Computed values

PBE run on LaPd₂Si₂ (lanthanum palladium silicide) [#139] finished: lattice constant a = 4.307 Å, lattice parameter c = 9.977 Å, D_calc = 7.318 g/cm^3, average nearest-neighbor distance = 2.624 Å, shortest interatomic contact = 2.412 Å; vs measured: a = 4.284, c = 9.862 Å (ThCr2Si2-type tetragonal, powder X-ray diffraction)
PBE run on W2Mo2Ge3Si5 [Pm], neutral H interstitial, 24-atom cell, from the pure elements (remark: doubtful: it includes the strain energy of another functional's geometry) finished: defect formation energy = 1.37 eV
PBEsol run on Ge₂Si₅ [#44], carbon incorporated on the germanium sublattice (site 4 of 4), on 1 of 8 sublattice sites finished: ΔE_sub = 1.24 eV
PBEsol run on TaGe₂ (tantalum germanide), (0001)-cut slab, approx. thickness 11 Å, Al instead of the outermost Ge finished: vacuum work function = 4.20 eV
LDA run on Ta₁₂Ga₃Ge (tantalum gallium germanide) [#202] (remark: doubtful: it includes the strain energy of another functional's geometry) finished: E_f = -0.07 eV/atom
PBEsol run on intermetallic Fe₂Ni₃ [#166], (101̄1) face, t_film = 8.5 Å finished: vacuum work function = 4.67 eV
HSE06 run on Sb₂SeTe₂, nanosheet (remark: doubtful) finished: electron affinity (EA) = 4.17 eV
PBEsol run on intermetallic AuCu, (110)-cut slab, approx. thickness 10 Å, Ti instead of the outermost Au finished: maximum spin magnetic moment on a single atom = 0.005 μB
PBEsol run on InAlAsSb [#160], (112̄0) face, t_film = 4.3 Å finished: theoretical energy band gap = 1.50 eV
PBE run on Ga₂Al₂Sb₃As [#160], (112̄0) face, t_film = 6.5 Å finished: electron affinity (EA) = 4.70 eV
r2SCAN run on CuBiOTe [#129], (100) face, t_film = 6.0 Å (remark: doubtful) finished: average DOS within approximately ±0.2 eV of the Fermi level = 0.175 states/eV per atom
PBEsol run on InAl₂P₃ (indium aluminum phosphide) [#156], neutral aluminum vacancy defect (site 2 of 2), calculated in a cell of 24 atoms (remark: doubtful) finished: mean radial displacement of the defect's first coordination shell (positive outward) = -0.061 Å
PBE run on AlGa3Sb4 [P-43m], neutral Li interstitial, 32-atom cell, from the pure elements (remark: doubtful) finished: defect formation energy = -0.05 eV
PBE+D3(BJ) run on HfZr₂SnS₈ (hafnium zirconium tin sulfide) [#8], nanosheet, number of layers: 1 finished: hole eff. mass (directional harmonic avg.) = 0.386 m0
r2SCAN+D3(BJ) run on As [Cmce], sheet, 1 layer finished: electron affinity (EA) = 3.84 eV
rev-vdW-DF2 run on SiGe [Pnma], (001) surface, 10.3 Å film, hydrogen-capped (remark: doubtful: it includes the strain energy of another functional's geometry) finished: surface energy referenced to the bulk and molecular H₂ = 0.348 J/m^2
r2SCAN run on WMoGeSi₃ [#38], (010) face, t_film = 6.8 Å finished: surface energy σ = 2.20 J/m^2
HSE06@PBE run on Pb6S5Se [P-3m1] finished: theoretical lowest direct band-gap energy E_dir = 0.618 eV
PBEsol run on LiSr2Ge3 [Pnnm], neutral Ge vacancy (4-fold site), 48-atom cell finished: mean radial displacement of the defect's first coordination shell (positive outward) = 0.025 Å, maximum host-atom displacement Δr_max = 0.201 Å
PBE run on Si₅Ge₃ [#215] finished: Voigt–Reuss–Hill shear modulus = 58.94 GPa, Hill-averaged Young's modulus = 141.1 GPa, enthalpy of mixing ΔH_mix with respect to pure Fd3̄m silicon and Fd3̄m germanium = 22.46 meV per atom, Voigt-Reuss-Hill Poisson ratio ν_VRH = 0.197, Vickers hardness predicted by an empirical model = 8.899 GPa, speed of sound (longitudinal, polycrystalline) = 6.739 km s⁻¹
LAK run on Hf₄ZrSe₁₀ (hafnium zirconium selenide) [#12] finished: theoretical lowest direct band-gap energy E_dir = 0.935 eV
PBEsol run on YCrO₄ (yttrium chromium oxide) [#88], (001) face, t_film = 8.4 Å finished: net magnetic moment μ = 0.17 μB per atom
LDA run on Pb4SnSe3Te2 [Cm] finished: theoretical widest gap in the density of states around E_F = 0.376 eV, theoretical energy gap between occupied and unoccupied states = 0.376 eV
PBE+D3 run on HgGeBr₆, nanosheet finished: ionization energy = 6.76 eV
PBE run on HfTiS₄ (hafnium titanium sulfide) [#10], nanosheet, 2 monolayers finished: electron affinity (EA) = 5.70 eV
PBEsol run on InGa₂AlAs₄ (indium gallium aluminum arsenide) [#115], neutral indium vacancy defect, 64-atom supercell, referenced to the pure elements finished: defect formation energy = 2.74 eV
r2SCAN run on ZnCr₂O₄ (zinc chromium oxide) [#227], neutral zinc vacancy defect, 28-atom supercell, referenced to the pure elements (remark: not the ground state; doubtful: it includes the strain energy of another functional's geometry) finished: defect formation energy = 4.05 eV
PET-OMAD-S (machine-learned potential) run on Cd₂ZnSSe₂ [#8] finished: average volume per atom = 24.9 Å³ per atom
PBEsol run on ScSi₂TaO₈ [#119], neutral scandium-on-tantalum antisite, calculated in a cell of 48 atoms (remark: doubtful: the moment doesn't fit the electron count, so bands are partly filled on this k-mesh) finished: theoretical widest gap in the density of states around E_F = 3.499 eV, theoretical energy gap between occupied and unoccupied states = 0.000 eV
PBEsol run on intermetallic WPtNi [#44], (010) face, t_film = 7.5 Å finished: average nearest-neighbor distance = 2.569 Å, film thickness (nucleus to nucleus) = 5.626 Å, shortest interatomic contact = 2.553 Å
r2SCAN+rVV10 run on SnPtS₂TeSe [#6] finished: theoretical energy band gap = 0.00 eV
SCAN run on HfSnSe₂Te₂ [#6], nanosheet, 2 monolayers (remark: doubtful) finished: vacuum work function = 5.16 eV